First-principles data

Crystal; Symmetry; System; Functional; Result; observed
orthorhombic Ir2ScYGe4; Immm; Ir-193 Mossbauer data; r2SCAN; "quadrupolar splitting for Ir -2.15 mm/s; V_zz at the Ir nucleus -13.5 ×10²¹ V/m²; EFG asymmetry parameter η at the Ir site 0.46"; -
hexagonal zirconium trichloride; P63/mcm; -; r2SCAN; cell volume per atom 28 Å³ per atom; ZrCl3 (C2/m): volume = 40.84 Å³/atom (diffraction)
orthorhombic antimony selenide; Pnma; -; HSE06 + spin-orbit coupling; "Seebeck coefficient S_a of the undoped material at 600 K -40 μV K⁻¹; Seebeck coefficient S_a of the undoped material at 900 K -147 μV K⁻¹; Seebeck coefficient along b at zero doping and T = 600 K -830 μV K⁻¹; undoped thermopower at 600 K with ∇T along c 104 μV K⁻¹"; -
Nd2(C3H2O6)3·6H2O; R32; -; r²SCAN+rVV10 and r²SCAN; Fröhlich coupling constant α for electrons 23.7; -